## HfSiO4 in I41/amd, +1% biaxial strain in the (110) plane
DFT (LDA) results
energy relative to the unstrained cell: 2.064 meV/atom
mean in-plane stress, positive in tension: 3.483 GPa

## tetragonal SnHgK2Se4 in I-42m, no. 121
MVS results
calculated band gap: 2.64 eV
observed: SnHgK2Se4 (tetragonal): band gap = 2.01 eV

## tetragonal MnRb2Cl4Br2 in I4/mmm, no. 139
rSCAN results
net magnetic moment: 0.33 μB/atom

## rhombohedral aluminium carbide in R-3m, no. 166, shear strain of +2.25% between the [1-100] and [0001] directions
DFT-r2SCAN results
energy relative to the unstrained cell: 2.114 meV/atom
shear stress: 2.637 GPa

## LT-PtTiGe, +3% biaxial (110) strain at constant perpendicular cell length
SCAN+rVV10 results
calculated band gap: 1.02 eV

## hexagonal NbTaCN in P-6m2, no. 187
DFT-PBEsol results
formation energy: -0.81 eV/atom

## tetragonal Ga2AlPAs2 in I-4m2, no. 119, +3% axial strain along [100] at fixed cross-section
TPSSh results
calculated band gap: 1.76 eV

## trigonal AlB2N3 in P3m1, no. 156, biaxially strained by -1% in the (11-20) plane
DFT-PBEsol results
energy relative to the unstrained cell: 3.414 meV/atom
mean in-plane stress, positive in tension: -7.380 GPa

## rhombohedral Bi2Au3K2Cs in R-3m, no. 166
optPBE-vdW results
formation energy: -0.45 eV/atom

## hexagonal Al6ZrHf2 in P6/mmm, no. 191
DFT-HSE06 results
calculated band gap: 0.00 eV

## tetragonal Pd5SbGe in P4/mmm, no. 123
DFT-PBEsol results
lowest optical phonon at the zone centre (negative if imaginary): 87.61 cm⁻¹

## triclinic SnKSe2S in P-1, no. 2
r2SCAN+D3(BJ) results
remark: doubtful: the cell and its end members may not have kept one structure
energy of mixing from KSnS3 and KSnSe3 in the P-1 structure: 14.60 meV/atom

## LiNbO3-type zinc tin trioxide, uniaxial strain ε = +2.25% along [0001]
DFT-PBEsol results
lowest optical phonon at the zone centre (negative if imaginary): 103.6 cm⁻¹

## rhombohedral CoLaH6 in R-3m, no. 166, biaxially strained by -1% in the (0001) plane
DFT-r2SCAN results
strain normal to the (0001) plane: 0.639 %

## orthorhombic MoHf2 in Cmcm, no. 63
DFT-PBEsol results
bulk modulus: 135 GPa

## trigonal Cu2ZnSrAs2 in P-3m1, no. 164
DFT-r2SCAN results
lowest optical phonon at the zone centre (negative if imaginary): 38.87 cm⁻¹

## hexagonal ZnY2Ge3 in P-6m2, no. 187
DFT-r2SCAN results
volume: 20.5 Å³/atom

## monoclinic InAgSeS in Pm, no. 6
DFT-HSE06 results
volume: 26.9 Å³/atom

## ZrV2Ga4 in I4/mmm
DFT-PBEsol results
formation energy: -0.46 eV/atom

## rhombohedral NaH3N3C3O3Cl in R3m, no. 160, biaxially strained by -2.25% in the (0001) plane
r2SCAN+D4 results
energy relative to the unstrained cell: 2.863 meV/atom
mean in-plane stress, positive in tension: -1.584 GPa

## monoclinic Zn3SiGe2P6 in C2, no. 5
DFT-r2SCAN results
remark: without LO-TO splitting
highest zone-center phonon frequency: 472 cm-1

## hexagonal OsTaP in P-62m, no. 189
DFT-HSE06 results
remark: doubtful: it includes the strain energy of another functional's geometry
formation energy: -0.66 eV/atom

## tetragonal AlGaIn2As4 in P-4m2, no. 115
PET-OMAD-S (machine-learned potential) results
volume: 25.4 Å³/atom

## tetragonal Nb7Ta in P4/mmm, no. 123
MACE-MPA-0 (machine-learned potential) results
elastic constant C11: 171.4 GPa
elastic constant C12: 192.3 GPa
elastic constant C13: 127.9 GPa
elastic constant C33: 232.7 GPa
elastic constant C44: -10.00 GPa

## orthorhombic CoMn in Pmma, no. 51, 8 GPa
SOGGA results
lowest optical phonon at the zone centre (negative if imaginary): 169.0 cm⁻¹

## AuB in P-3m1, on the lattice of PtB
DFT-HSE06 results
density of states within about 0.2 eV of the Fermi level: 0.334 states/eV per atom
mean Fermi velocity: 8.349 10⁵ m/s

## orthorhombic Co2NbZr2 in Immm, no. 71, +3.6% biaxial (001) strain at constant perpendicular cell length
MACE-MPA-0 (machine-learned potential) results
energy relative to the unstrained cell: 48.94 meV/atom
mean in-plane stress, positive in tension: 11.61 GPa

## orthorhombic Au2TaMg in Pmmm, no. 47
DFT-HSE06 results
calculated band gap: 0.00 eV

## vacancy-ordered double perovskite Cs2GeCl6 in Fm-3m
GW (G0W0 from r2SCAN) results
calculated smallest direct gap: 5.498 eV

## trigonal Sn2S3Te in P3m1, no. 156
rVV10 results
volume: 25.9 Å³/atom

## tetragonal ZnPt2Rh in P4/mmm, no. 123
optB88-vdW results
remark: without LO-TO splitting
highest zone-center phonon frequency: 216 cm-1

## layered LiCoO2 in R-3m, +2.4% uniaxial strain along [1-100]
DFT-r2SCAN results
volume: 8.0 Å³/atom
observed: unstrained LiCoO2 (R-3m): volume = 8.04 Å³/atom (298 K, diffraction)